Computed values

- LuSeF [Cmcm]: r²SCAN low-frequency dielectric constant 12.3
- β-CuAlO₂: PBEsol (remark: doubtful) low-frequency dielectric constant 10.0 [measured: CuAlO2 (R-3m): static permittivity = 5.5 (single crystal, along c, polarized infrared reflectance)]